{"compound": "KBCl4", "space_group": "Ama2", "method": "PBE", "volume [Å³ per atom]": 29.2}
{"compound": "Ag2Mn3O8", "space_group": "R-3m", "method": "r2SCAN+U", "volume [Å³ per atom]": 11.4}
{"compound": "Rb3AuO", "space_group": "R-3c", "method": "r2SCAN", "volume [Å³ per atom]": 33.3, "experiment": "Rb3AuO (Pm-3m): volume 33.29 Å³/atom (diffraction)"}
{"compound": "Sr3Fe2RhO9", "space_group": "P4/mmm", "method": "r2SCAN", "volume [Å³ per atom]": 11.6}